Calculated properties

Sc4CdCu2Zn (R-3m) by r2SCAN → E$_f$ -0.3 eV per atom
hafnium tungsten vanadium carbide HfWV$_2$C$_4$ (C2/m) by r²SCAN+D3(BJ) → E$_f$ -0.5 eV per atom
NaLi2WF6 (R-3) by MS1 (remark: doubtful: it includes the strain energy of another functional's geometry) → E$_f$ -2.3 eV per atom
VZrPtSe6 (P3m1) by LDA (remark: doubtful: it includes the strain energy of another functional's geometry) → E$_f$ -0.8 eV per atom
BaAgPSe$_4$ (I-4) by HSE06 → E$_f$ -0.8 eV per atom
SnSTe (Pm), Pm ordering, 63% unlike pairs by r²SCAN+rVV10 → E$_f$ -0.3 eV per atom
Nb6CrOsRu4 (Immm) by HSE06 → E$_f$ -0.3 eV per atom
germanium disulphide (Pa-3) by LDA (remark: doubtful: it includes the strain energy of another functional's geometry) → E$_f$ -0.1 eV per atom; vs measured: GeS2 (P21/c): formation enthalpy = -125 kJ/mol (at 298 K, by fluorine bomb calorimetry)
Ti2Co (Fd-3m) by PBEsol → E$_f$ -0.3 eV per atom
magnesium lanthanum lutetium oxide MgLaLuO$_4$ (Aem2) by SevenNet-l3i5+D3(BJ) (machine-learned potential) → E$_f$ -3.3 eV per atom
intermetallic TaTi$_2$ (Cmmm) by r²SCAN-L (remark: doubtful: it includes the strain energy of another functional's geometry) → E$_f$ 0.1 eV per atom
barium strontium sulfide Ba$_2$SrS$_3$ (P-3m1) by HSE06 → E$_f$ -2.3 eV per atom
Ni2GeSi (P4/nmm) by PBEsol → E$_f$ -0.4 eV per atom
rock-salt HgO (Fm-3m), started as rocksalt by MACE-MPA-0 (machine-learned potential) → E$_f$ -0.3 eV per atom; vs measured: HgO (montroydite, Pnma): formation enthalpy = -21.71 kcal/mol (red form)
intermetallic Fe$_4$Ni$_5$ (I4/mmm) by MS0 (remark: doubtful: it includes the strain energy of another functional's geometry) → E$_f$ -0.1 eV per atom
Hf$_2$GeSiO$_8$ (I-4) by PBEsol → E$_f$ -3.0 eV per atom
lanthanum platinum germanide LaPtGe (P6$_3$/mmc) by MACE-MPA-0 (machine-learned potential) → E$_f$ -1.1 eV per atom
Ga$_6$N$_4$PAs (P3m1) by HSE06 (remark: doubtful: it includes the strain energy of another functional's geometry) → E$_f$ -0.3 eV per atom
Mg3LuTe4 (Cmmm) by HSE06 (remark: doubtful: it includes the strain energy of another functional's geometry) → E$_f$ -1.0 eV per atom
Cd$_3$SeTe$_2$ (I4/mmm) by SevenNet-0 (machine-learned potential) → E$_f$ -0.4 eV per atom
potassium silver rhodium chloride K$_2$AgRhCl$_6$ (Fm-3m) by PBEsol → E$_f$ -1.2 eV per atom
NbTaInC (P-3m1) by PBEsol → E$_f$ -0.5 eV per atom
monoclinic barium bismuth oxide (C2/m) by SCAN+rVV10 (remark: doubtful: it includes the strain energy of another functional's geometry) → E$_f$ -2.0 eV per atom
W2PtAl3 (R-3m) by r²SCAN+SOC → E$_f$ -0.3 eV per atom
yttrium ruthenium gallium carbide YRu$_2$GaC (Cmcm) by GAM (remark: doubtful: it includes the strain energy of another functional's geometry) → E$_f$ -0.1 eV per atom
molybdenum gallium carbide Mo$_2$GaC (R-3m) by RPA@r²SCAN → E$_f$ -0.1 eV per atom
magnesium zinc hafnium nitride MgZn$_3$Hf$_4$N$_8$ (C2) by MACE-MPA-0 (machine-learned potential) → E$_f$ -1.1 eV per atom
niobium selenide Nb$_3$Se (Pm-3n) by HSE06 → E$_f$ -0.3 eV per atom
Ti3Cu (Pm-3m) by PET-OMat-S (machine-learned potential) → E$_f$ 0.0 eV per atom
intermetallic Sc$_2$Rh$_4$ZnIn (R-3m) by MS-B86bl (remark: doubtful: it includes the strain energy of another functional's geometry) → E$_f$ -0.8 eV per atom
barium niobium iron sulfide Ba$_3$NbFe$_2$S$_9$ (P-3m1) by HSE06 (remark: doubtful: it includes the strain energy of another functional's geometry) → E$_f$ -1.3 eV per atom
intermetallic Lu$_3$HfZn$_2$Al$_6$ (R3m) by PET-OMat-S (machine-learned potential) → E$_f$ -0.4 eV per atom